| Compound | Symmetry | Case | Functional | Remark | Result | measured |
|---|---|---|---|---|---|---|
| MgCd2SSe2 | P-3m1 | - | PBE | - | formation energy per atom -0.7 eV per atom | - |
| Fe3Ni4 | C2/m | -3% equibiaxial strain in (100), other strain components zero | EAM (force field) | - | energy relative to the unstrained structure 39.83 meV/atom; half-trace of the in-plane stress tensor (compression negative) -22.25 GPa | - |
| Li2Nb4O11 | C2/m | under 6 GPa | PBE+D3(BJ) | doubtful | m_e* 1.20 m0 | - |
| ordered Hf0.5Zr0.5SiO4 | P2 | - | PBEsol | - | reciprocal of the direction-averaged inverse hole effective mass 1.410 m0 | - |
| AlB5N6 | P-6m2 | - | rVV10 | - | volume per atom 10 Å³/atom | - |
| MoSeTe | P3m1 | applied [11-20]–[0001] shear of +4.5% | rev-vdW-DF2 | doubtful: the gap is so narrow that the bands may be crossed or inverted | theoretical smallest direct gap 0.768 eV | - |
| Ta2S5 | C2/m | - | PET-MAD-S 1.6 (machine-learned potential) | - | formation energy per atom -0.8 eV per atom | - |
| PbMgSeTe | R3m | - | PBEsol | - | reciprocal of the direction-averaged inverse hole effective mass 0.274 m0 | - |
| Ca2CuO2Cl2 | I4/mmm | biaxially strained by -1.2% in the (001) plane | PBEsol | - | a-axis lattice constant 3.784 angstrom; cell length c 15.18 angstrom; density ρ 3.769 g/cm3; mean nearest-neighbor separation 2.302 angstrom; d_min(O–first shell) 1.892 angstrom; longest center-to-vertex distance in the O coordination polyhedron 1.892 angstrom | unstrained Ca2CuO2Cl2 (tetragonal K2NiF4-type, I4/mmm): a = 3.867, c = 15.041 Å (300 K, diffraction) |
| ordered ScIn0.5Ga0.5O3 | R3 | - | PBEsol | - | minimum optical phonon frequency ω_min at the Γ point (imaginary modes negative) 148.7 cm^-1; one-third of the trace of the high-frequency dielectric tensor 4.769; n_∞ (orientational average) 2.184; linear birefringence (e-ray index minus o-ray index) -0.058 | - |
| C15 ZrZn2 | Fd-3m | at 5 GPa | PBEsol | - | a-axis lattice constant 7.192 angstrom; density ρ 7.928 g/cm3; mean nearest-neighbor separation 2.689 angstrom; d_min(Zr–first shell) 2.982 angstrom; longest center-to-vertex distance in the Zr coordination polyhedron 3.114 angstrom; relative change in volume ΔV/V_0 -3.838 % | ZrZn2 (C15 Cu2Mg type, Fd-3m) at ambient pressure: a = 7.396 Å; ZrZn2 (cubic, Fd-3m) at ambient pressure: density = 7.16 g/cm³ |
| Rb2CsScF6 | I4/m | biaxially strained by +1.2% in the (110) plane | r²SCAN | - | volume per atom 21 Å³/atom | - |